Simulation summary

SnSiGe2 in Pmm2, -2.4% uniaxial strain along [100] by PET-OMat-S (machine-learned potential) => mean atomic volume 25.5 Å^3/atom
CBrN in Pmmn, under an applied pressure of 2 GPa by HSE06+D3 => mean atomic volume 19.7 Å^3/atom
FeSi2 in Fm-3m, (001)-plane biaxial strain: +2.4% by WC => mean atomic volume 13.0 Å^3/atom; vs experiment: unstrained FeSi2 (P4/mmm): volume = 12.47 Å³/atom (diffraction)
K2NiF4-type Ca2SiO4 in I4/mmm, +1.6% uniaxial strain along [110] by rigid-ion Morse (force field) => mean atomic volume 11.1 Å^3/atom; vs experiment: unstrained Ca2SiO4 (P21/c): volume = 12.24 Å³/atom (diffraction)
Sc2AsSe in P4/mmm by r²SCAN => mean atomic volume 20.5 Å^3/atom
ZrTiNi2Ge4 in P4mm, under an applied pressure of 10 GPa by MACE-MPA-0 (machine-learned potential) => mean atomic volume 14.6 Å^3/atom
AlRh2NiC in P4/mmm by SCAN+rVV10 => mean atomic volume 11.9 Å^3/atom
1T-SnSe2 in P-3m1 by r²SCAN+D3(BJ) => mean atomic volume 26.3 Å^3/atom; vs experiment: volume = 25.64 Å³/atom (diffraction)
pyrite-type SnN2 by r²SCAN => mean atomic volume 11.0 Å^3/atom
MgCdHg2Se4 in I-42m, +0.8% [100] uniaxial strain by HSE06 => mean atomic volume 28.6 Å^3/atom
Sc2InBN4 in Pm by PBE0 => mean atomic volume 12.3 Å^3/atom
wurtzite BeSe, (11-20)-plane biaxial strain: -1.5% by PET-OMat-S (machine-learned potential) => mean atomic volume 17.0 Å^3/atom
Pb4SnSe5 in C2/m by r²SCAN => mean atomic volume 29.0 Å^3/atom
Fe2Ga2Ge in C2/m by PBEsol (remark: not the ground state) => mean atomic volume 13.7 Å^3/atom
TaCdAg in P4/nmm by LDA => mean atomic volume 17.3 Å^3/atom
FrTl2TaO4 in I-42m by r²SCAN => mean atomic volume 22.9 Å^3/atom